## orthorhombic Mo2TiVO8 (#47)
PET-OMat-S (machine-learned potential) results
remark: doubtful: it relaxed to a cell whose proportions differ from the given one's by over 8%
volume per atom: 11.2 Å³/atom

## rhombohedral Mg2SnGeO6 (#146)
PET-OMat-S (machine-learned potential) results
volume per atom: 10.9 Å³/atom

## rhombohedral W4Mo (#166), +1% biaxial strain in the (0001) plane
DFT-PBEsol results
volume per atom: 15.8 Å³/atom

## Lu2Sc2InGa2N7 (Imm2)
DFT (r2SCAN) results
volume per atom: 11.6 Å³/atom

## tetragonal MnCo (#123), -1% biaxial strain in the (110) plane
MEAM (force field) results
volume per atom: 11.3 Å³/atom

## tetragonal NbNi9Al2 (#123), +1.5% uniaxial strain along [100]
PET-MAD-S 1.6 (machine-learned potential) results
volume per atom: 11.4 Å³/atom

## orthorhombic NaCaAsO4 (#62)
DFT-PBE results
volume per atom: 14.8 Å³/atom
measured: volume 14.32 Å³/atom (173 K, diffraction)

## RuNiAl2 (P4/mmm), +0.8% biaxial strain in the (001) plane
LAK results
volume per atom: 13.1 Å³/atom

## tetragonal CoFe3 (#123), +0.75% biaxial strain in the (001) plane
MACE-MPA-0 (machine-learned potential) results
volume per atom: 11.8 Å³/atom

## orthorhombic Ca2NiAlO5 (#46)
PBE+U results
volume per atom: 12.0 Å³/atom

## rhombohedral CrFeO3 (#161), +2% biaxial strain in the (0001) plane
rigid-ion Morse (force field) results
volume per atom: 9.9 Å³/atom

## monoclinic CdHgZnTe3 (#8)
MACE-MPA-0+D3(BJ) (machine-learned potential) results
volume per atom: 32.8 Å³/atom

## monoclinic LuScTa2Se8 (#8), +1.5% biaxial strain in the (010) plane
DFT-PBE results
volume per atom: 28.2 Å³/atom

## plattnerite (PbO2), +0.8% uniaxial strain along [110]
PET-OMat-S (machine-learned potential) results
volume per atom: 14.9 Å³/atom
measured: unstrained PbO2 (P42/mnm): volume 13.88 Å³/atom (diffraction)

## hexagonal close-packed Re, +3% biaxial strain in the (11-20) plane
EAM (force field) results
volume per atom: 15.2 Å³/atom
measured: unstrained Re (P63/mmc): volume 14.71 Å³/atom (diffraction)

## hexagonal TaMoSe4 (#187)
PBE+D3(BJ) results
volume per atom: 20.3 Å³/atom

## monoclinic KNaCo4Se4 (#12), -1.5% biaxial strain in the (001) plane
DFT-PBE results
volume per atom: 18.8 Å³/atom

## AuCu3-type MgPd3
DFT (r2SCAN) results
volume per atom: 15.2 Å³/atom

## cubic CsNaMnH6 (#216)
DFT-PBEsol results
volume per atom: 15.8 Å³/atom

## monoclinic ZrTi3O8 (#8), -1% biaxial strain in the (100) plane
GFN1-xTB (tight binding) results
volume per atom: 11.2 Å³/atom

## cubic MgCdSc4Se8 (#216)
PET-OMat-S (machine-learned potential) results
volume per atom: 25.8 Å³/atom

## rhombohedral Ti4Co7Ge3Si3 (#160), at 8 GPa
MACE-MPA-0 (machine-learned potential) results
volume per atom: 12.2 Å³/atom

## hexagonal Al2NP (#187)
PBE+D2 results
volume per atom: 19.0 Å³/atom

## cubic Zn4Se3S (#221)
DFT-PBEsol results
volume per atom: 17.7 Å³/atom